D024 TiNi3 was studied in optB86b-vdW, where its cell length a equals 5.066 Å and its unit-cell edge length c equals 8.266 Å. Experimentally, TiNi3 (P63/mmc) has a = 5.09, c = 8.29 Å (DO24).
Within LDA, orthorhombic SrPbO3 (#62) is found to have a volume per atom of 14.2 Å³ per atom. As measured, SrPbO3 (Pnma) has a volume of 14.54 Å³/atom (diffraction).